At the GGA-PBEsol level, rhombohedral LiNbO3 in R3c (uniaxial strain ε = -2% along [11-20]) (remark: doubtful) shows a mean electron effective mass of 1.20 electron masses.
According to PBE+D3, CdSnPAs in R3m (-0.8% uniaxial strain along [0001]) has a calculated band gap of 0.00 eV.
According to DFT-LDA, MgZn4O5 in R3m (-2.25% biaxial strain in the (0001) plane, other dimensions held) has a calculated smallest direct gap of 0.981 eV. When Zn0.8Mg0.2O (alloy, Fm-3m) is measured, the smallest direct gap is 4.73 eV (film, abstract says band gap).
At the rev-vdW-DF2 level, hexagonal PbBeSSe in P6_3mc shows a volume of 22.3 Å³ per atom.
According to PBE0@PBE, perovskite-type RbNbO3 in Amm2 has a calculated smallest direct gap of 5.485 eV.
At the HSE06@PBE level, tetragonal K2TaNbO6 in P4mm (uniaxial strain ε = +0.75% along [100]) shows a calculated smallest direct gap of 4.238 eV.
At the optB88-vdW level, monoclinic ordered Hf0.5Zr0.5Cl4 in P2 shows a mean electron effective mass of 4.45 electron masses.
According to GGA-PBE, tetragonal InAlO3 in I4/mcm (remark: doubtful) has a hole mass (harmonic mean over directions) of 2.340 m_e.
At the HSE06@PBE level, Ba3ZrSn2O9 in P4/mmm (at 6 GPa) shows a calculated smallest direct gap of 3.879 eV.
At the MACE-MPA-0 (machine-learned potential) level, orthorhombic Ba3LaBi2 in Immm shows a formation energy of -0.74 eV per atom.
According to PBE+U, Tl5HgVO6 in P-31c has a net magnetic moment of 0.00 μB per atom.
According to GGA-PBE, Hg2Zn2TeSe3 in Fmm2 (on the lattice of Cd2Zn2TeSe3) (remark: without LO-TO splitting) has a highest zone-center phonon frequency of 196 cm⁻¹.
At the GGA-PBE level, a sheet of MgCuCl4 shows a lowest optical phonon at the zone centre (negative if imaginary) of -120.1 cm⁻¹.
According to HSE06@PBE, monoclinic ordered Ga0.75Al0.25N in Pm (Pm chemical order, 33% hetero-pairs) has a calculated band gap of 3.72 eV. When Ga0.75Al0.25N (alloy) is measured, the optical gap is 4.2 eV (film, nanostructure, 10 K, approximate absorption edge, waveguide layer in GaN quantum dot heterostructure, photoluminescence excitation).
According to HSE06@PBE, orthorhombic SiO2 in Cmce (uniaxial strain ε = +1.5% along [010]) has a calculated band gap of 7.17 eV. In experiments on unstrained SiO2 (phase not stated), the band gap is 9.0 eV (300 K).
At the WC level, a 2D form of SnGeBi4Te8 shows a calculated smallest direct gap of 0.917 eV.
According to GGA-PBEsol, orthorhombic Ag2S in Cmcm (under biaxial strain of -2.4% in the (100) plane) has a longest distance from Ag to its first shell of neighbours of 2.624 Å and a strain normal to the (100) plane of 1.864 %.
According to PBE+D3(BJ), tetragonal WSe3 in P4/ncc (under biaxial strain of -2% in the (001) plane) has a lattice constant a of 6.078 Å, a lattice constant c of 11.95 Å, a density of 6.330 g/cm³, a mean distance to the nearest neighbour of 2.343 Å, a shortest distance from W to its first shell of neighbours of 2.252 Å and a longest distance from W to its first shell of neighbours of 2.435 Å.
At the r2SCAN+D3(BJ)-ATM level, cubic HfNF in F-43m (uniaxial strain ε = -1.2% along [111]) shows a mean electronic relative permittivity of 5.612.
At the MS2 level, L10 AuCu shows a density of states within about 0.2 eV of the Fermi level of 0.315 states/eV per atom.
At the GGA-PBE level, cubic perovskite LaAlO3 (under biaxial strain of +2% in the (001) plane) shows a calculated smallest direct gap of 3.343 eV. Experimentally, unstrained LaAlO3 (R-3c) has a band gap of 5.6 eV (single crystal, optical measurement).
According to vdW-DF2, HfTi3 in Imm2 (-1.2% uniaxial strain along [100]) has a calculated band gap of 0.00 eV.
According to GGA-PBE, hexagonal La2O3 in P6/mmm (initial space group P-62m) has a volume of 23.1 Å³ per atom. In the lab, La2O3 (Ia-3) shows a volume of 18.62 Å³/atom (diffraction).
At the GGA-PBE level, In3AlP4 in Cm (-2.4% uniaxial strain along [001], other dimensions held) shows an energy relative to the unstrained cell of 5.877 meV/atom and a uniaxial stress, positive in tension of -2.963 GPa.